Computed values

compound; symmetry; theory; result; observed
Ba2C3; C2/m, #12; HSE06; computed minimum direct band gap 0.93 eV; -
Cu2SiS3; Imm2, #44; HSE06; computed minimum direct band gap 1.18 eV; Cu2SiS3 (Cc): band gap 2.56 eV (powder)
BaMoO3F2; P-1; HSE06; "computed minimum direct band gap 5.57 eV; density 4.63 g/cc; signed distance to the hull of all other phases (positive above) 24 meV per atom"; -
V6WO12; R-3, #148; HSE06; computed minimum direct band gap 2.05 eV; -
Y2Zn2TaN5; Cmc2_1, #36; r2SCAN; computed minimum direct band gap 0.89 eV; -
HgCd2BeTe4; Pc, #7; r²SCAN+rVV10; computed minimum direct band gap 1.23 eV; -
LaBiZnO4; Pca2_1, #29; r²SCAN+rVV10; computed minimum direct band gap 0.70 eV; -
B28C3; P1, #1; HSE06; computed minimum direct band gap 2.31 eV; -
ZrAuAl; F-43m, #216; HSE06; computed minimum direct band gap 0.86 eV; -
Ga2TiO4Se; I222; r²SCAN+U+rVV10; computed minimum direct band gap 0.23 eV; -
Si2B2O7; C2/m, #12; HSE06; computed minimum direct band gap 7.25 eV; -
Sb2Se3; C2/m, #12; r²SCAN+rVV10; computed minimum direct band gap 0.72 eV; Sb2Se3 (orthorhombic, Pnma): smallest direct gap 1.17 eV (298 K)
Li2Mg4BeSe6; I-4, #82; HSEsol; "computed minimum direct band gap 3.11 eV; computed band gap including spin-orbit coupling 3.03 eV; density 3.44 g/cc; signed distance to the hull of all other phases (positive above) 134 meV per atom"; -
Bi2UO6; P-3m1, #164; r²SCAN+U; computed minimum direct band gap 2.19 eV; -
Ca3FeO4; Pmmm, #47; HSE06; computed minimum direct band gap 2.38 eV; -
KCuTe; P63/mmc; HSE06; computed minimum direct band gap 1.65 eV; -